When Ag3Bi2Rb3 (space group R-3m) is calculated with r2SCAN+rVV10, the magnetic moment is 0.0 μB/atom. We ran DFT-r2SCAN on Co7Ni (space group Fm-3m) and found that its energy of the cheapest swap of two unlike atoms is -0.06 eV. When InLiMg (space group P6_3/mmc) is calculated with DFT-r2SCAN, the formation energy is -0.3 eV/atom. We ran an estimate of Ce³⁺'s light (PBEsol ΔSCF and a learned potential's force constants, scaled to measurement) on NaGdS2 (space group R-3m) and found that its estimated energy of Ce³⁺'s 5d-4f emission is 2.40 eV. We ran DFT-r2SCAN on Ca2FeN2 (space group C2/m) and found that its magnetic moment is 0.0 μB/atom. We ran DFT-r2SCAN on the (150) surface of MgB (space group Cmcm) and found that its surface energy is 1.0 J/m2. We ran DFT-r2SCAN on LaGaTe2 (space group Pmc21) and found that its formation energy is -1.2 eV/atom. When the (100) surface of Ag3HfTe4 (space group P-43m) is calculated with DFT-r2SCAN, the work function is 5.1 eV. We ran a search for surface states (r2SCAN+rVV10) on chalcopyrite CdSiAs2 (space group I-42d) (remark: may differ on a face or cut of like energy) and found that its calculated reach of empty surface states into the gap is 0.31 eV, its calculated reach of filled surface states into the gap is 0.00 eV and its calculated part of the gap that surface states fill is 0.31 eV. When Cu12O16P3Ta (space group P3m1) is calculated with r2SCANh, the calculated band gap with spin-orbit coupling is 1.04 eV, the density is 5.68 g/cm³ and the energy above competing phases is 149 meV/atom. We ran r2SCAN+rVV10 on N6Ta3Y (space group P2_1/m) and found that its volume is 11 Å³/atom. We ran HSE06 with spin-orbit coupling on As4Be2SiSn (space group I-4) and found that its linear coefficient of the conduction edge's spin splitting in HSE06 is 0.09 eV Å, its share of Rashba's pattern in the conduction edge's spins in HSE06 is 0.00 %, its share of the conduction edge's spins on one axis in HSE06 is 50 %, its overall share of the conduction edge's spins on one axis in HSE06 is 50 %, its valley splitting of the valence edge in HSE06 is 0.000 meV and its excess of the least direct gap over the band gap with spin-orbit coupling in HSE06 is 0.38 eV. We ran r2SCAN+rVV10 on In2La6O (space group Fm-3m) (remark: the magnetic order is undecided) and found that its largest atomic moment is 0.06 μB, its magnetisation is 0.00 T, its size of the spin polarisation at Fermi level is 0.00 % and its lead of parallel spins over the best other order is -4 meV per magnetic atom. When Cr5Se4Te4 (space group C2/m) is calculated with DFT-r2SCAN, the density is 6.06 g/cm³, the energy above competing phases is 31 meV/atom, the cohesive energy is 3.42 eV/atom and the states at Fermi level is 0.26 per eV per atom. We ran DFT-r2SCAN on the (111) surface of Sr3Rh2Sn7 (space group Cmmm) and found that its surface energy is 0.7 J/m2. We ran G0W0 from r2SCAN (with r2SCAN's spin-orbit coupling added) on Li2Pb2S3 (space group C2/m) and found that its calculated least direct gap by G0W0 with spin-orbit coupling is 1.75 eV and its calculated excess of the least direct gap over the band gap by G0W0 with spin-orbit coupling is 0.40 eV. We ran DFT-r2SCAN on Al2Hf (space group Fd-3m) and found that its volume is 17 Å³/atom. When L12 Al3Sc (space group Pm-3m) is calculated with DFT-r2SCAN, the bulk modulus is 94 GPa. As measured, it has a bulk modulus of 99 GPa (L1_2, 298 K). We ran DFT-HSE06 on CrO6PtSb (space group P4_2nm) and found that its volume is 11 Å³/atom. When Nd2S3 (space group Pnma) is calculated with HSE06+D3, the volume is 23 Å³/atom. We ran r2SCAN+rVV10 on BiCs2Sb2 (space group Fmmm) and found that its density is 5.02 g/cm³, its energy above competing phases is 30 meV/atom and its cohesive energy is 2.41 eV/atom. We ran r2SCAN+rVV10 on ordered Cd0.2Zn0.8Te (space group P3m1) and found that its density is 5.73 g/cm³, its energy above competing phases is 18 meV/atom and its cohesive energy is 2.57 eV/atom. We ran r2SCAN+D4 on Ag2Br6Te (space group R-3) and found that its shear modulus is 7 GPa and its Young's modulus is 19 GPa. When Mg18O27WZn8 (space group R-3m) is calculated with DFT-HSE06, the calculated band gap is 0.0 eV.